We ran DFT-PBE on V3SiB4 (Pmmm) and found that its enthalpy of formation is -0.65 eV atom⁻¹.
We ran DFT-r2SCAN on tetragonal Zr3Co5B2 (#127) (remark: the magnetic order is undecided) and found that its maximum local moment m_max is 0.96 μ_B, its saturation magnetization is 0.29 T, its unsigned degree of spin polarisation at EF is 81 % and its energy of the lowest non-ferromagnetic order relative to the ferromagnetic state is 1.4 meV per magnetic atom.
When NiPCl8 (F-43m) is calculated with r²SCAN+rVV10, the enthalpy of formation is -0.79 eV atom⁻¹.
We ran DFT-r2SCAN on orthorhombic CeReFeB6 (#44) and found that its density is 8.67 g/cm3, its E_hull (compound itself excluded from the hull) is 52 meV/atom, its energy of cohesion is 6.41 eV atom⁻¹ and its DOS(EF) is 0.50 per eV per atom.
We ran DFT-HSE06 on orthorhombic BaP2 (#20) and found that its calculated lowest direct bandgap is 0.91 eV.
We ran DFT-HSE06 on PdBrCl (P3m1) and found that its calculated electronic band gap is 2.22 eV.
We ran r²SCAN+U on tetragonal MnCr2O6 (#136) and found that its density is 5.00 g/cm3 and its DOS(EF) is 0.092 per eV per atom.
When monoclinic aluminium selenide (#9) is calculated with HSEsol, the V/N is 24.4 Å³ per atom. As measured, it has a volume of 24.63 Å³/atom (diffraction).
We ran r²SCAN+rVV10 on tetragonal RhPdAg2Cd4 (#123) and found that its density is 10.46 g/cm3, its E_hull (compound itself excluded from the hull) is 18 meV/atom, its energy of cohesion is 2.94 eV atom⁻¹ and its DOS(EF) is 0.32 per eV per atom.
When hexagonal NbCrSi (#189) (non-spin-polarized) is calculated with DFT-r2SCAN, the K0 is 225 GPa.
When orthorhombic Ba4Fe3O7 (#71) is calculated with r²SCAN+U, the magnetic moment is 0.00 μB/atom.
We ran rev-vdW-DF2 on LiBaN (R-3m) and found that its enthalpy of formation is -0.48 eV atom⁻¹.
When orthorhombic K3OsN3 (#63) is calculated with DFT-r2SCAN, the enthalpy of formation is -0.29 eV atom⁻¹.
We ran DFT-PBE on beta-erbium dihydride and found that its V/N is 11.2 Å³ per atom. Measurements on ErH2 (Fm-3m) find a volume of 11.20 Å³/atom (diffraction).
When rhombohedral rubidium tantalate (#148) is calculated with r²SCAN+rVV10, the density is 6.50 g/cm3, the E_hull (compound itself excluded from the hull) is 11 meV/atom and the energy of cohesion is 6.40 eV atom⁻¹.
When trigonal GdMg2N2 (#164) is calculated with DFT-r2SCAN, the K0 is 122 GPa.
When orthorhombic K2ZnPo2 (#72) is calculated with r²SCAN+rVV10, the magnetic moment is 0.00 μB/atom.
When hexagonal CaY2Al3Si3 (#189) is calculated with DFT-r2SCAN, the enthalpy of formation is -0.58 eV atom⁻¹.
We ran vdW-DF3-opt2 on monoclinic As2Se2S (#8) and found that its enthalpy of formation is -0.09 eV atom⁻¹.
We ran DFT-PBE on tetragonal KFe2F7 (#139) and found that its density is 3.43 g/cm3, its E_hull (compound itself excluded from the hull) is 93 meV/atom and its energy of cohesion is 4.15 eV atom⁻¹.
We ran r²SCAN+rVV10 on cubic ThXeO4F4 (#216) and found that its enthalpy of formation is -1.29 eV atom⁻¹.
When orthorhombic Sr2CaSnSe4 (#65) is calculated with DFT-r2SCAN, the V/N is 29.1 Å³ per atom.
We ran DFT-r2SCAN on monoclinic AgCuSiS3 (#9) and found that its high-frequency dielectric constant ε∞ (r2SCAN) is 7.00.
We ran DFT-r2SCAN on LiAuGeO4 (C2/c) and found that its enthalpy of formation is -1.32 eV atom⁻¹.